Calculated properties

orthorhombic ordered Cd0.5Mg0.5BrI (space group Pmm2, #25), Te_Br (next to 2 Cd), with 25% tellurium
functional: PBE0@PBE
remark: doubtful
calculated largest gap near E_F: 1.974 eV

O2Zr, (100) thin film, ≈8-Å-thick layer
functional: RPBE
VBM depth below vacuum: 7.19 eV

hcp Mg(0001) slab (space group P6_3/mmc, #194), t_film = 10.3 Å
functional: rSCAN
work function: 3.87 eV
experimental value: work function 3.84 eV (hcp, (0001) face)

ReSnS2Te2 (space group Imm2), As substituting for Te (3-fold site), 8.33% As
functional: DFT (PBEsol)
lattice constant a: 6.822 Å
lattice parameter b: 8.551 Å
c lattice constant: 11.28 Å
mean distance between the dopant and its 3 nearest neighbours: 2.597 Å
lattice volume change on a per-atom basis: 0.619 %

trigonal ordered Cd0.5Hg0.5Se0.5Te0.5(11-20) slab (space group P3m1, #156), t_film = 11.4 Å
functional: HSEsol
electron affinity χ: 4.28 eV

Al2CS (space group R3m), (11-20) surface, 10.2 Å film
functional: DFT (PBEsol)
mean nearest-neighbour distance: 1.966 Å
slab thickness between the outermost nuclei: 9.224 Å
shortest interatomic contact: 1.705 Å

trigonal PtSe3TeZr (space group P3m1, #156), Zr_Pt^0, supercell size: 24 atoms
functional: PBE+D3(BJ)
N(E) within ~0.4 eV of E_F: 0.291 states/eV per atom

monoclinic Hf5N6Zr(100) slab (space group C2/m, #12), t_film = 14.5 Å
functional: DFT (PBEsol)
calculated E_gap: 0.00 eV

orthorhombic ordered NaMgSb0.5As0.5 (space group Pmma, #51), Te_Sb, substituted fraction x = 1/4
functional: RPBE
remark: doubtful: the moment doesn't fit the electron count, so bands are partly filled on this k-mesh
total magnetization of the cell: 0.555 μ_B
highest spin moment of any atom: 0.011 μ_B

Ge3Si2C (space group P3m1)
functional: DFT (PBEsol)
lattice constant a: 3.715 Å
c lattice constant: 9.147 Å

wurtzite CdS, Vac_S^0, supercell size: 36 atoms
functional: DFT (PBEsol)
average outward relaxation of the first-neighbor shell around the defect: -0.398 Å
largest host-atom relaxation distance: 0.671 Å

tetragonal CuO (space group P4_2/mmc, #131), Vac_O^0, supercell size: 32 atoms
functional: MS2
N(E) within ~0.4 eV of E_F: 0.554 states/eV per atom